* cubic Ni<sub>2</sub>TiSn (Fm-3m, No. 225): AM05 heat of formation -0.49 eV/atom [observed: formation enthalpy -187 kJ/mol (298 K, direct reaction calorimetry)]
* NaBO2 (R-3c): optB88-vdW unit-cell parameter a 11.927 Å, unit cell dimension c 6.339 Å [observed: a = 11.93, c = 6.46 Å]
* VCo3 (P63/mmc): PBE unit-cell parameter a 4.976 Å, unit cell dimension c 12.127 Å [observed: a = 5.032, c = 12.27 Å (diffraction)]
* ZnCr2Se4 (Fd-3m): revTPSS spin contribution to the Cr magnetic moment 2.80 Bohr magnetons [observed: ordered moment 3 μB (for Cr, 4.2 K)]
* alpha-NiS (P63/mmc): vdW-DF2 unit-cell parameter a 3.589 Å, unit cell dimension c 5.541 Å [observed: a = 3.42, c = 5.3 Å (β, B8)]
* orthorhombic barium chromate (BaCrO<sub>4</sub>) (Pnma, No. 62): r2SCAN unit-cell parameter a 9.109 Å [observed: a = 9.117, b = 5.526, c = 7.335 Å (powder X-ray diffraction at ambient conditions, on the paper's own axes)]
* cubic osmium ditelluride (OsTe<sub>2</sub>) (Pa-3, No. 205), on the r2SCAN structure: HSE06 with spin-orbit coupling calculated minimum direct band gap 0.33 eV
* NaCl-type cesium fluoride: PBEsol, at 300 K with vibrations, on the crystal relaxed again in that mean atomic volume 27.4 Å³/atom [observed: volume 27.11 Å³/atom (diffraction)]